First-principles data

According to DFT-r2SCAN, ordered Sn<sub>0.5</sub>Ge<sub>0.25</sub>Si<sub>0.25</sub>O<sub>2</sub> in No. 3 has a lattice constant a of 4.506 Å, a lattice constant b of 5.448 Å and a lattice constant c of 4.907 Å.

At the RPBE level, the (11-20) surface plane of ordered Mg<sub>0.5</sub>Cd<sub>0.5</sub>Se<sub>0.75</sub>Te<sub>0.25</sub> in No. 156 (6.6 Å film) shows an ionization potential of 5.72 eV.

According to PET-MAD-S 1.6+D3(BJ) (machine-learned potential), Sb replacing Se (Sb<sub>Se</sub>) (next to 2 Pt and 1 Sn) in PtSnS<sub>2</sub>Se<sub>2</sub> in No. 6 (1 in 8) has a substitution energy of 0.82 eV.

According to WC, the (010) surface of InSe in Pnnm (22.1 Å film) has a work function of 4.28 eV. In experiments on InSe (R3m), the work function is 4.5 eV ((001) face, XPS secondary-electron cutoff).

At the DFT-PBE level, W3Ge2Si4 in Fmm2 shows a density of states within about 0.4 eV of the Fermi level of 0.177 states/eV per atom.

At the MACE-MPA-0 (machine-learned potential) level, AgZn3 in P-6m2 shows an energy of formation of -0.02 eV per atom. In experiments on AgZn3 (P63/mmc), the formation enthalpy is -21.8 kJ/mol (298 K).

At the PBE+D3(BJ) level, F replacing O (F<sub>O</sub>) (site 2 of 6) in ordered Mg<sub>0.125</sub>Cd<sub>0.125</sub>Zn<sub>0.75</sub>O in No. 8 (1 in 16) (remark: doubtful: it includes the strain energy of another functional's geometry) shows a substitution energy of -0.12 eV.

According to DFT-PBEsol, NbMo2 in P-3m1 has a density of states within about 0.4 eV of the Fermi level of 0.593 states/eV per atom.

According to BLYP+D3, potassium on the rubidium site in cubic perovskite RbCdF₃ (1 in 8) (remark: doubtful) has a substitution energy of 0.15 eV.

According to PET-OMat-S (machine-learned potential), neutral Li at an interstitial site (Li<sub>i</sub>) in ordered Ga<sub>0.75</sub>Al<sub>0.25</sub>N in No. 156 (under +3% of biaxial strain in the (0001) plane, 32-atom cell, from the pure elements) has a defect formation energy of 1.36 eV.

At the SevenNet-0 (machine-learned potential) level, the (110) surface plane of SiO<sub>2</sub> in No. 82 (18.8 Å film) shows a surface energy of 1.56 J/m². In the lab, SiO2 (amorphous) shows a mean surface energy of 0.259 J/m² (296 K, heat of solution).

At the DFT-PBEsol level, the (010) surface plane of TiGeSi in No. 43 (6.5 Å film) shows a work function of 4.01 eV.